- TiPd (P4/nmm): PET-MAD-S 1.6 (machine-learned potential) ΔH<sub>f</sub> -0.55 eV per atom
- Cd2 Ni1 Pd5 (I4/mmm, No. 139): SevenNet-l3i5 (machine-learned potential) volume 16.0 A^3/atom
- Ba2AgLiTe2F2 (P-4m2): GW (G₀W₀@HSE06) lowest photon energy hν with α ≥ 10 μm⁻¹ 4.159 eV, reflectance (589 nm) 15.30 %, RI at 589 nm 2.285, optical constant k at λ = 589 nm 0.000, RI at 193 nm 2.043, optical constant k at λ = 193 nm 2.153
- Cs2H4AsPO8 (C2): PBEsol (remark: doubtful) hole eff. mass (directional harmonic avg.) 5.389 m_e
- Ni1 Se4 Y5 (I4/m, No. 87): HSE06 ΔH<sub>f</sub> -1.69 eV per atom
- As2 Au1 In1 (C2/m, No. 12): PET-OMat-S (machine-learned potential) volume 23.3 A^3/atom
- Pt1 Se4 Ta1 (C2/m, No. 12): rev-vdW-DF2 ΔH<sub>f</sub> -0.46 eV per atom
- ZnInGeAs3 (Cm), +3% biaxial strain in the (001) plane: MACE-MPA-0 (machine-learned potential) volume 26.4 A^3/atom
- Pt (R-3m), +2% biaxial strain in the (0001) plane: PET-MAD-S 1.6 (machine-learned potential) volume 15.7 A^3/atom; vs expt.: unstrained Pt (Fm-3m): volume = 15.08 Å³/atom (diffraction)
- Ca2 Ru2 Zn1 (Immm, No. 71): rev-vdW-DF2 volume 20.6 A^3/atom
- Hf1 O2 (Pmn2<sub>1</sub>, No. 31), +3.38% shear strain between [100] and [010]: PBEsol E<sub>strained</sub> − E<sub>unstrained</sub> 3.606 meV/atom, shearing stress 3.077 GPa
- As3 Be4 Cs1 (P4/mmm, No. 123): CHGNet 0.3.0 (machine-learned potential) volume 18.7 A^3/atom